Ni6GeB2(100) (Immm, orthorhombic), NSP calculation | r²SCAN | work function 4.50 eV
V2PtO6 (C2/c, monoclinic) | r²SCAN+U | volume 13.8 Å³/atom
Ta2Ti2Sc9C11 (P1, triclinic) | r²SCAN | formation energy -0.71 eV/atom
GaBe2PN4 (Pmn21, orthorhombic), Na on the Be site | r²SCAN, against HSE06's band edges | defect's acceptor level, above the valence-band top 1.29 eV | defect's deepest level, from the nearer band edge 1.29 eV
Cr5Li4F30(10-1) (P-1, triclinic) | r²SCAN+U+rVV10 | surface energy 0.27 J/m2
Hf3InS6(001) (Cm, monoclinic) | r²SCAN+rVV10 | surface energy 0.16 J/m2
Ba2ZnS3 (Pnma) | HSE | volume 26.9 Å³/atom; vs observed: volume 26.74 Å³/atom (diffraction)
SnMgCa3Te5 (P3m1, trigonal) | r²SCAN+rVV10 | net magnetic moment 0.00 μB/atom
Rh3NiO8 (Fmmm, orthorhombic) | r²SCAN | density 6.83 g/cm³ | energy above competing phases 32 meV/atom | cohesive energy 4.55 eV/atom | states at Fermi level 0.41 per eV per atom
GaInZnO4 (P2/m, monoclinic) | r²SCAN+rVV10 | density 6.44 g/cm³ | energy above competing phases 14 meV/atom | cohesive energy 4.62 eV/atom; vs observed: GaInZnO4 (amorphous): density 5.9 g/cm³ (film, X-ray reflectivity)
Zn2CdF6(110) (P42/mnm, tetragonal) | r²SCAN | ionization energy 8.25 eV
InNHF (P21, monoclinic) | HSE06+D3 | calculated band gap 2.47 eV
Si4B2O11 (P-1, triclinic) | r²SCAN+rVV10 | density 2.02 g/cm³ | energy above competing phases 78 meV/atom | cohesive energy 6.56 eV/atom
CaNi2O3(O2) (Pmmn) | r²SCAN+U | bulk modulus 100 GPa
Na2SbOF5(101) (Pmn21, orthorhombic) | r²SCAN+rVV10 | surface energy 0.44 J/m2
Ga2Sc2MgO7(10-11) (P63mc, hexagonal) | r²SCAN | surface energy 1.37 J/m2
ZrPtBa3Se3S3 (Cc, monoclinic) | r²SCAN | calculated band gap 1.66 eV
HoTlSe2(0001) (R-3m, rhombohedral) | HSE06, as a correction to r²SCAN+rVV10 (remark: 4f levels left out) | ionisation energy by HSE06 3.69 eV | electron affinity by HSE06 at the most stable face 2.14 eV
LiGaS2 (I-42d) | DD-RSH-CAM with spin-orbit coupling | calculated band gap 5.07 eV; vs observed: LiGaS2 (orthorhombic Pna21): band gap 4.15 eV (single crystal, optical absorption)
Sr2MgSb2 (Cmc21) | r²SCAN | density 4.29 g/cm³ | cohesive energy 3.21 eV/atom
Ge2MoN4 (P-6m2, hexagonal) | r²SCAN | formation energy -0.34 eV/atom
Ni14Cu10Ag3 (P-3m1) | r²SCAN (remark: the magnetic order is undecided) | largest atomic moment 0.53 μB | magnetisation 0.23 T | size of the spin polarisation at Fermi level 50 % | lead of parallel spins over the best other order -1 meV per magnetic atom
Mo2WTe6(001) (Cmcm, orthorhombic), against: TiO2 | r²SCAN+rVV10 | semilocal ionisation energy 4.92 eV | semilocal electron affinity 4.00 eV
V2O5(10-2) (P21/c, monoclinic), on: anion | r²SCAN+U | adsorption energy of H on an anion -1.00 eV